RhMnZr₂ in P4/mmm, tetragonal by HSE06 (remark: doubtful) => mean density of states in a window of roughly ±0.2 eV centred on E_F 0.245 states/eV per atom
Ag5Cu2 in R-3m, (11-20) surface, 7.0 Å film by AM05 (remark: doubtful: it includes the strain energy of another functional's geometry) => surface energy σ 1.3 J/m^2
ZrS₂Br₂ in P-1, triclinic by rVV10 => enthalpy of formation -1.4 eV atom⁻¹
GaPd₂Ba (010) surface in Pmmn, orthorhombic, 13.9 Å thick layer by r²SCAN+SOC => mean density of states in a window of roughly ±0.2 eV centred on E_F 0.447 states/eV per atom
ZnCdMgO₃ in P6₃mc, hexagonal, neutral antisite Zn on the Cd sublattice, 48-atom supercell, elemental reference states by PBEsol => E_f -1.1 eV
K3Pt2O4 in Cmcm, neutral Pt vacancy (site 2 of 2), 36-atom cell, from the pure elements by PET-OMat-S (machine-learned potential) => E_f 1.5 eV
MoZnN₂ (11-20) surface in P6₃mc, hexagonal, 5.8 Å thick layer by optB88-vdW => mean density of states in a window of roughly ±0.2 eV centred on E_F 0.384 states/eV per atom
Ag₄Ca₃BaSe₂Te₂F₄ in I4mm, tetragonal by r2SCAN => calculated band gap 1.5 eV
Al₃NiPt₂Hf₃ (10-10) surface in P-62m, hexagonal, 6.1 Å thick layer by HSE06 => electron work function 4.1 eV
BaSr2Zn in P4mm, (110) surface, 5.7 Å film by r²SCAN+SOC => electron work function 2.6 eV
Ge₄Sn₂STe₅ in Cm, monoclinic by r2SCAN (remark: doubtful) => CBM effective mass 0.23 mₑ
Cd₅Mg₃S₆Se₂ in Cm, monoclinic, neutral native Mg interstitial, 32-atom supercell, elemental reference states by HSE06 (remark: doubtful: it includes the strain energy of another functional's geometry) => E_f 2.0 eV
BiFe₂CaO₆ in R3, rhombohedral, Mn-on-Fe substitution (site 2 of 2), doped with 25% manganese by PBEsol+DMFT => largest local d moment surviving at long times in the paramagnet 4.486 μB, largest instantaneous d-electron local moment 4.543 μB
PdCuNa₂K₂S₄ in Cm, monoclinic by AM05 (remark: doubtful: it includes the strain energy of another functional's geometry) => formation energy referenced to the Cmc21 phases of KNaPdS₂ and KNaCuS₂ 1.539 meV per atom
Zr5AlSn3 in P63/mcm by r2SCAN => unit-cell edge length a 8.713 Å, cell length c 5.893 Å [expt.: a = 8.618, c = 5.866 Å (polycrystal, X-ray powder diffraction)]
Ga₂ZnPt₂ in P-3m1, trigonal, Cu-on-Zn substitution, 1-in-6 replacement by r²SCAN+SOC => mean density of states in a window of roughly ±0.4 eV centred on E_F 0.316 states/eV per atom
Pb3S2Se in C2/c, (010) surface, 19.0 Å film by r2SCAN => VBM depth below vacuum 4.5 eV
Zn₂NiIr₂FeTa₂ in P-4m2, tetragonal, Cu-on-Zn substitution, 1-in-8 replacement by PBEsol => mean density of states in a window of roughly ±0.4 eV centred on E_F 0.495 states/eV per atom
W in Im-3m by EAM (force field) => bulk modulus 308 GPa [expt.: bulk modulus 314 GPa (at low temperature)]
UO₂F₂, H-on-F substitution in a sheet, 1-in-14 replacement by HSE06 => electron affinity 5.3 eV
MgSn2HgTe4 in P2/m, neutral Hg vacancy, 32-atom cell by r2SCAN => mean density of states in a window of roughly ±0.4 eV centred on E_F 0.265 states/eV per atom
LuLaO2 in R-3m, neutral La vacancy, 28-atom cell, from the pure elements by HSE06 (remark: doubtful: it includes the strain energy of another functional's geometry) => E_f 0.9 eV
GeSi₁₃ in R3m, rhombohedral by r2SCAN => unit-cell edge length a 3.858 Å, cell length c 66.10 Å
Mo₃S₅Te, neutral Mo monovacancy (next to 5 S and 1 Te) in a sheet, 27-atom host supercell by r2SCAN (remark: doubtful: the moment doesn't fit the electron count, so bands are partly filled on this k-mesh) => total spin magnetic moment of the cell 1.5 μB, highest spin magnetic moment among all atomic sites 0.244 μB